Computed values

- anatase (titania), +1% uniaxial deformation along [110]: DFT-PBE (remark: without LO-TO splitting) top optical phonon 596 cm⁻¹ [expt.: unstrained TiO2 (anatase, I41/amd): highest zone-centre phonon 639 cm⁻¹ (powder, Raman)]
- HfTa3C4 [Pm-3m]: MACE-MPA-0 (machine-learned potential) (remark: without LO-TO splitting) top optical phonon 624 cm⁻¹